First-principles data

crystal & space group & case & method & remark & result & observed \\
\hline
triclinic Fe₂OBr₄ & P1, no. 1 & - & PBE & - & magnetic moment 0.0 μB/atom & - \\
Li2Mo3Se4 & P1 & - & HSE06 & - & computed smallest direct gap 2.10 eV & - \\
CeU2O7 & Imm2 & - & r2SCAN+U & - & max. atomic moment 0.88 Bohr magnetons; μ_0M_s 0.00 T; magnetic energy difference ΔE = E_other − E_FM (lowest-energy other order) -2 meV per magnetic atom & - \\
triclinic NiMn₂Cl₆ & P1̄, no. 2 & - & r2SCAN+U & - & magnetic moment 1.1 μB/atom & - \\
orthorhombic CsAlTeS & Ima2, no. 46 & - & HSEsol & - & computed smallest direct gap 3.62 eV; theoretical density 4.13 g cm⁻³; energy relative to competing phases 114 meV per atom & - \\
hexagonal SrCdGe & P6₃/mmc, no. 194 & - & r²SCAN & - & E_f -0.6 eV atom⁻¹ & - \\
monoclinic SiHF₃ & P2₁/c, no. 14 & - & r2SCAN+D4 & - & E_f -2.5 eV atom⁻¹ & - \\
tetragonal ZnPtS₂ & P4₂/mmc, no. 131 & - & HSEsol & - & E_f -0.7 eV atom⁻¹ & - \\
monoclinic IrSbP & P2₁/c, no. 14 & - & mBJ & - & computed difference between the lowest direct gap and the fundamental band gap in mBJ 0.05 eV & - \\
monoclinic Li₂ZnSiO₄ & Pc, no. 7 & - & r²SCAN & - & atomic volume 10 Å3/atom & - \\
orthorhombic LiCaVO₄ & Cmcm, no. 63 & - & r2SCAN+U & - & E_f -2.8 eV atom⁻¹ & - \\
AgSe2O5 & C2/c & - & constrained RPA (on PBEsol's bands without spin) & - & U_cRPA (frontier d bands) 2.3 eV; U/W for the frontier d manifold in the constrained random-phase approximation 2.07; interionic electron-transfer cost normalised to the hopping-induced spread of the orbitals 1.76 & - \\
tetragonal PrCoGe & P4/nmm, no. 129 & - & r²SCAN & 4f moments left out & max. atomic moment 1.52 Bohr magnetons; μ_0M_s 0.00 T; unsigned degree of spin polarisation at E_F 0.0 % & - \\
hexagonal NaIrB & P6₃/mmc, no. 194 & - & r²SCAN & - & E_f -0.2 eV atom⁻¹ & - \\
orthorhombic CoNi₂Be₄B₃ & Cmc2₁, no. 36 & - & PBE & - & computed VBM–CBM gap 0.0 eV & - \\
Li2SnS3 & Cmc21 & - & PBE & - & magnetic moment 0.0 μB/atom & - \\
Ca(OH)Br & P3m1 & - & rev-vdW-DF2 & - & atomic volume 17 Å3/atom & - \\
2H-WSe₂ & - & - & r2SCAN+D4 & - & computed VBM–CBM gap 1.2 eV & band gap = 1.2 eV (2H) \\
Fe2AuF3 & C2 & transition: Néel & r2SCAN+U fit to orders & - & paramagnetic Curie temperature θ_p by total-energy mapping of magnetic orders -53 K & - \\
orthorhombic NOCl & Pnma, no. 62 & - & HSE06+D3 & - & atomic volume 20 Å3/atom & - \\
monoclinic FeNiAs₂ & P2₁/m, no. 11 & double counting: fixed, kelvin: 600 & PBEsol+DMFT at 600 K with a fixed double counting & - & smaller of the magnetic-ion shares of the valence and conduction band edge states in DMFT, taken as 0 when no gap exists or a wide band sets it 0.0 % & - \\
orthorhombic CaNiO₃ & Pnma, no. 62 & - & r2SCAN+U & - & E_f -1.8 eV atom⁻¹ & - \\
brucite-type Cd(OH)₂ & - & - & HSE06 & - & computed smallest direct gap 3.83 eV & - \\
rhombohedral BaSeF₆ & R3̄m, no. 166 & - & r2SCAN+rVV10 & - & theoretical density 4.70 g cm⁻³; energy relative to competing phases 40 meV per atom; cohesive energy E_c 4.00 eV atom⁻¹ & - \\
triclinic K₃RuO₄ & P1̄, no. 2 & - & r²SCAN & - & theoretical density 3.43 g cm⁻³; energy relative to competing phases 15 meV per atom; cohesive energy E_c 3.98 eV atom⁻¹ & - \\
BaThAt6 & R-3 & - & r²SCAN & - & atomic volume 54 Å3/atom & - \\
orthorhombic SrCuBSe₃ & Cmcm, no. 63 & - & HSE06 & - & magnetic moment 0.0 μB/atom & - \\
monoclinic MnSO₄·H₂O & C2/c, no. 15 & - & r2SCAN+U & - & maximum spin polarization of the current over all directions 0.0 %; maximum altermagnetic spin splitting 0.00 eV; mean altermagnetic spin-splitting energy ⟨ΔE⟩ 0.000 eV; energy of the lowest non-altermagnetic order relative to the lowest altermagnetic order -1.6 meV per magnetic atom & - \\
monoclinic Sr₂BC₂N₂(CN) & Cm, no. 8 & - & r²SCAN & - & theoretical density 2.91 g cm⁻³; energy relative to competing phases 465 meV per atom; cohesive energy E_c 5.62 eV atom⁻¹ & - \\
rhombohedral NaLiO & R3̄, no. 148 & - & r²SCAN & - & magnetic moment 0.0 μB/atom & - \\
tetragonal YVGe & I4/mmm, no. 139 & - & r²SCAN & - & atomic volume 20 Å3/atom & - \\
tetragonal TiVBe₃ & P4/mmm, no. 123 & - & r²SCAN & - & G-modulus 102 GPa; modulus of elasticity in tension 246 GPa & - \\